[PBE+D3(BJ)] ferroelectric sodium nitrite, neutral Na interstitial, 32-atom cell: calculated largest spacing between adjacent energy levels near the Fermi level = 2.163 eV, calculated E_LUMO − E_HOMO = 0.000 eV [experiment: undoped NaNO2 (Imm2): optical gap = 3.22 eV (77 K, optical absorption onset)]
[DFT-PBE] (100) tetragonal YLuV2O8 surface [I-4m2, no. 119], 7.1 Å film: ionization energy = 7.36 eV
[DFT-PBE] (110) tetragonal TiCrN2 surface [P4/mmm, no. 123], 8.3 Å film: electron work function = 3.21 eV
[DFT-PBE] TaNbP2 [P-6m2]: DOS within ~0.4 eV of EF = 0.534 states/eV per atom
[HSE06@PBE] InGaAl2N4 [Cm]: calculated largest spacing between adjacent energy levels near the Fermi level = 2.933 eV, calculated E_LUMO − E_HOMO = 2.933 eV
[DFT-r2SCAN] (010) orthorhombic ZrTiSi2 surface [Pmn21, no. 31], 6.8 Å film: E_surf = 2.50 J/m^2
[SevenNet-l3i5+D3(BJ) (machine-learned potential)] monoclinic dibismuth triselenide [C2/m, no. 12]: bulk elastic modulus = 32 GPa [experiment: Bi2Se3 (rhombohedral tetradymite, R-3m): bulk modulus = 53 GPa (300 K, high-pressure powder XRD)]
[PBE+D3(BJ)] Ta2W2Se5Te3 [P3m1], P substituting for Se (site 2 of 5), 1 in 15 (remark: doubtful): DOS within ~0.4 eV of EF = 0.460 states/eV per atom
[DFT-PBEsol] Zr6AlSn [Pm-3], Ge substituting for Al, 1 in 4: substitutional energy = -0.59 eV
[DFT-PBEsol] marshite (copper monoiodide), neutral Cu vacancy, 32-atom cell, I-rich: defect formation enthalpy ΔHf = -1.04 eV
[SevenNet-l3i5 (machine-learned potential)] orthorhombic Cs2Au2I3Br3 [Fmm2, no. 42]: Γ-point frequency of the computational cell's topmost phonon branch = 211.2 cm^-1, CsAuBr3–CsAuI3 mixing energy (I4/mmm endmembers as reference) = -3.539 meV atom⁻¹
[PW91] (010) orthorhombic Cd2ZnS2Se surface [Imm2, no. 44], 4.1 Å film (remark: doubtful: it includes the strain energy of another functional's geometry): E_surf = 0.35 J/m^2
[PET-OMat-S (machine-learned potential)] MnFe3 [P-6m2], (11-20) surface, 7.3 Å film: E_surf = 2.79 J/m^2
[DFT-PBEsol] trigonal Cd4SSe3 [P3m1, no. 156], Bi incorporated on the Se sublattice (site 2 of 3), 1 in 12: substitutional energy = 2.40 eV
[DFT-PBE] trigonal GaAlNP [P3m1, no. 156]: frequency of the lowest Γ-point optical mode (negative values denote imaginary frequencies) = 120.1 cm^-1
[PET-OMAD-S (machine-learned potential)] monoclinic Ti2NbTaAl8 [Cm, no. 8]: Voigt–Reuss–Hill shear modulus = 72.33 GPa, Young's modulus (Voigt–Reuss–Hill average) = 180.2 GPa, Γ-point frequency of the computational cell's topmost phonon branch = 394.9 cm^-1, Ti3TaAl8–Nb3TaAl8 mixing energy (Cm endmembers as reference) = -2.469 meV atom⁻¹